First-principles data

We ran SevenNet-l3i5 (machine-learned potential) on CdCl₆NaSc (P3) (remark: without LO-TO splitting) and found that its highest zone-center phonon is 291 cm⁻¹.
When LaPdPt₄ (Cmmm) is calculated with MACE-MPA-0 (machine-learned potential) (remark: without LO-TO splitting), the highest zone-center phonon is 215 cm⁻¹.
When Cu₄La₃LuO₄ (I4mm) is calculated with r²SCAN (remark: without LO-TO splitting), the highest zone-center phonon is 587 cm⁻¹.
We ran r²SCAN on CrB-type ScSi (Cmcm) (at 5 GPa) (remark: without LO-TO splitting) and found that its highest zone-center phonon is 422 cm⁻¹.
We ran GGA-PBEsol on Zn3S2Se (Immm) (remark: without LO-TO splitting) and found that its highest zone-center phonon is 257 cm⁻¹.
We ran HSE06 on SiGe (P63mc) (+1% biaxial strain in the (10-10) plane) (remark: without LO-TO splitting) and found that its highest zone-center phonon is 417 cm⁻¹. Measurements on Si0.5Ge0.5 (diamond-type random alloy, Fd-3m) find a highest zone-centre phonon of 490 cm⁻¹ (film, 300 K, Raman scattering).
We ran HSE12 on hexagonal diamond Si (P63/mmc) (+1% uniaxial strain along [0001], other dimensions held) (remark: without LO-TO splitting) and found that its highest zone-center phonon is 528 cm⁻¹. Experiment gives unstrained Si (4-layer polytype, P63/mmc) a highest zone-centre phonon of 516 cm⁻¹ (powder, Raman at room temperature).
When Ba₄Hf₃O₁₀ (I4/mmm) (+1.5% shear, axes [100] and [001]) is calculated with PET-OMat-S (machine-learned potential) (remark: without LO-TO splitting), the highest zone-center phonon is 682 cm⁻¹.
When IrNb₂Pt₅ (I4/mmm) (-3% [100] uniaxial strain) is calculated with PET-OMat-S (machine-learned potential) (remark: without LO-TO splitting), the highest zone-center phonon is 188 cm⁻¹.
We ran HSE06 on xenotime-type gadolinium arsenate (+3.38% shear, axes [110] and [001]) (remark: without LO-TO splitting) and found that its highest zone-center phonon is 896 cm⁻¹. In the lab, unstrained GdAsO4 (I41/amd) shows a highest zone-centre phonon of 887 cm⁻¹ (polarised Raman).
We ran HSEsol on CGeSn₂ (P6₃mc) (under biaxial strain of -3.6% in the (101̄0) plane) (remark: without LO-TO splitting) and found that its highest zone-center phonon is 606 cm⁻¹.
When AlAs₂In₅P₄ (P3m1) is calculated with PET-MAD-S 1.6 (machine-learned potential) (remark: without LO-TO splitting), the highest zone-center phonon is 424 cm⁻¹.